First-principles data

Cu2SnBr6 (R-3), at 4 GPa by DD-RSH-CAM -> theoretical energy band gap 2.7 eV
rhombohedral InGa2BAs4 (R3m, No. 160), (0001) plane strained biaxially by -0.8% by DFT-LDA -> theoretical energy band gap 0.0 eV
TaMoN2 (Pmma) by HSE12+SOC -> theoretical energy band gap 0.0 eV
SnPbCd2SeTe3 (Pm) by r²SCAN+rVV10 -> theoretical energy band gap 0.9 eV
trigonal Ge3Ga3Sb3SeS2 (P31m, No. 157), uniaxially strained by +1% along [11-20] by r²SCAN+rVV10 -> theoretical energy band gap 0.6 eV
hexagonal MgZn2S3 (P63mc, No. 186), at the lattice parameters of CdZn2S3 by DD-PBE0 -> theoretical energy band gap 3.7 eV
Ge5SnS5Te (P3m1), -2.4% biaxial strain in the (0001) plane by rMS-RPBEl -> theoretical energy band gap 0.0 eV
Zn3Al (C2/m), +1% biaxial strain in the (010) plane by DFT (PBEsol) -> theoretical energy band gap 0.0 eV
orthorhombic Zr6Se3S (Amm2, No. 38) by r²SCAN+D3(BJ) -> theoretical energy band gap 0.0 eV
rhombohedral TiZrC (R-3m, No. 166) by HISS -> theoretical energy band gap 0.0 eV
triclinic CaC2N2SeS (P-1, No. 2) by HLE17 -> theoretical energy band gap 3.6 eV
trigonal ZrSn2S4Se2 (P3m1, No. 156), uniaxially strained by -1.5% along [11-20] by DD-RSH-CAM -> theoretical energy band gap 1.3 eV
tetragonal CaRuO4 (I41/a, No. 88) by r²SCAN0 -> theoretical energy band gap 3.2 eV
CsRb2KH4 (P4/mmm), -3% biaxial strain in the (001) plane by WC -> theoretical energy band gap 2.1 eV
orthorhombic Cs2H2FCl3 (Fmm2, No. 42), uniaxially strained by -1.2% along [100] by M06-SX -> theoretical energy band gap 6.2 eV
Ga2Al4P3Sb3 (P-4m2) by hybrid DFT (HSE06) -> theoretical energy band gap 1.2 eV
CaIn2O4 (Fd-3m) by DFT-LDA -> theoretical energy band gap 2.0 eV [measured: CaIn2O4 (orthorhombic, Pnma): band gap = 3.88 eV (powder, diffuse reflectance)]
trigonal Pb5ZnSe2Te4 (P3m1, No. 156) by SCAN+rVV10 -> theoretical energy band gap 0.4 eV
Sr2IrBiO6 (P-1), on the lattice of Ba2IrBiO6 by HSEsol (remark: doubtful) -> theoretical energy band gap 0.8 eV
trigonal CsNaSeF6 (P312, No. 149), (0001) plane strained biaxially by +1% by hybrid DFT (HSE06) -> theoretical energy band gap 5.8 eV
hexagonal BaHSI (P63mc, No. 186) by hybrid DFT (HSE06) -> theoretical energy band gap 4.9 eV
orthorhombic ZrRhAl2 (Cmcm, No. 63) by DFT (PBEsol) -> theoretical energy band gap 0.0 eV
AsF3 (Pna21), at 4.5 GPa by rVV10 -> theoretical energy band gap 4.8 eV
hexagonal Pd2Si3 (P63/mmc, No. 194), uniaxially strained by +2.4% along [0001] by r²SCAN+rVV10 -> theoretical energy band gap 0.0 eV